CsCl-type RuAl was studied in PBE0, where its lattice constant a equals 2.972 Å. In experiments on it, a = 2.992 Å (diffraction).